Calculated properties

LDA predicts that cubic Sr3GeO5 (space group P-43m) (remark: doubtful) has a hole eff. mass (directional harmonic avg.) of 1.401 m₀.
HSE06 gives antiperovskite Li3SeH (+0.5% (111) biaxial strain) an a-axis lattice constant of 3.928 Å, a calculated density of 2.761 g/cm³, an average nearest-neighbor distance ⟨dNN⟩ of 2.126 Å, a distance from hydrogen to the closest atom in its first coordination shell of 1.964 Å, a maximum distance from H to its first-shell neighbors of 1.964 Å and a strain along the (111) plane normal of -0.220 %. When unstrained Li3SeH (cubic antiperovskite, Pm-3m) is measured, a = 3.974 Å (300 K, powder XRD).
PET-OMat-S+D3(BJ) (machine-learned potential) predicts that rhombohedral Hg2Cd2MgS5 (space group R3m) has an E_f of -0.65 eV per atom.
HSE06 predicts that delafossite copper aluminum oxide (space group R-3m) (uniaxial strain ε = +1% along [0001]) has an a-axis lattice constant of 2.846 Å, a unit cell dimension c of 17.12 Å, a calculated density of 5.082 g/cm³, an average nearest-neighbor distance ⟨dNN⟩ of 1.889 Å, a distance from copper to the closest atom in its first coordination shell of 1.882 Å and a maximum distance from Cu to its first-shell neighbors of 1.882 Å. As measured, unstrained CuAlO2 (R-3m) has a = 2.858, c = 16.929 Å (powder X-ray diffraction). As measured, unstrained CuAlO2 (rhombohedral, R-3m) has a density of 5.104 g/cm³ (X-ray).
GLLB-SC predicts that monoclinic SnGe3Se3Te (space group Pm) (shear strain of +3.38% between the [010] and [100] directions) has a hole eff. mass (directional harmonic avg.) of 0.439 m₀.
PBEsol predicts that hexagonal Ga2GeN (space group P6_3/mmc) has a N(E) within ~0.2 eV of EF of 0.350 states/eV per atom.
PBEsol predicts that orthorhombic AlGa2PAs2 (space group Imm2) (remark: doubtful) has a low-frequency dielectric constant of 13.6.
LDA predicts that orthorhombic BiAg2SrBaSb (space group Imm2) has a N(E) within ~0.4 eV of EF of 0.102 states/eV per atom.